Calculated properties

1. Gd3NbO7 (space group Cmcm): r2SCAN volume 13.7 A^3/atom
2. YSGG garnet: r2SCAN volume 12.2 A^3/atom
3. CdCu₂SiSe₄ (space group I-42m): r2SCAN volume 22.4 A^3/atom
4. Cu2HgSiSe3S (space group Cm): r2SCAN+rVV10 volume 21.3 A^3/atom
5. Pt2In3 (space group P-3m1): r2SCAN volume 20.1 A^3/atom
6. AgAuInGaO4 (space group P2/m): HSE06 volume 13.4 A^3/atom
7. NbMg₂N₃ (space group C2/c): HSE06 volume 12.2 A^3/atom
8. Mo₂Ti₅N₇ (space group P-3m1): r2SCAN volume 9.6 A^3/atom
9. Al₂Co₃Si (space group P-3m1): r2SCAN volume 11.0 A^3/atom
10. Ca7Zn4Ge6 (space group Cmmm): r2SCAN volume 23.5 A^3/atom
11. vanadium(V) oxide (space group P2₁/m): r2SCAN+U+rVV10 volume 12.2 A^3/atom [lab value: V2O5 (Pmmn): volume = 12.80 Å³/atom (292 K, diffraction)]
12. NbPtYO₆ (space group P-31c): r2SCAN volume 12.8 A^3/atom
13. Hf7Te8 (space group P4mm): r2SCAN+D4 volume 27.1 A^3/atom
14. BeCHF₂ (space group P-3m1): r2SCAN+rVV10 volume 10.1 A^3/atom
15. PbZnB₂O₆ (space group R-3): r2SCAN+rVV10 volume 10.1 A^3/atom
16. copper germanide (space group I4/mmm): r2SCAN volume 12.3 A^3/atom
17. Ti₄Cs₁₈O₁₇ (space group P-1): r2SCAN volume 25.9 A^3/atom
18. Bi₃₁GaIn₃₂O (space group Pm): r2SCAN+rVV10 volume 30.2 A^3/atom
19. GaVI3 (space group Cmcm): r2SCAN+rVV10 volume 31.7 A^3/atom
20. RbBa4Nb11O22 (space group P4/mmm): r2SCAN volume 14.2 A^3/atom
21. Co₂Th₄Si₅ (space group Cmmm): r2SCAN volume 21.1 A^3/atom
22. Ta₃Sc₆C₆S₂Br (space group P-3m1): r2SCAN volume 13.8 A^3/atom
23. Hf₂Sc₃B₄N₃ (space group P3m1): r2SCAN volume 10.7 A^3/atom
24. Ba5FeMo4O20 (space group I41/a): r2SCAN+U volume 16.6 A^3/atom
25. ZrGe7O16 (space group P2): HSE06 volume 16.9 A^3/atom
26. Fe₂LaGe₂ (space group I4/mmm): r2SCAN volume 18.3 A^3/atom
27. Cd₃Si₂I₆F₈ (space group P-3): r2SCAN volume 29.2 A^3/atom
28. Th3Pd5-type Er₃Si₅: r2SCAN volume 18.9 A^3/atom
29. Sc4Hf3WN8 (space group R-3m): PBEsol volume 11.0 A^3/atom
30. NiPt3Si4 (space group P21/m): r2SCAN volume 14.3 A^3/atom
31. Nb₈Sr₃RbO₁₆ (space group P2₁/m): r2SCAN volume 13.9 A^3/atom
32. Na3Lu4YAg2O10 (space group R-3m): r2SCAN volume 14.3 A^3/atom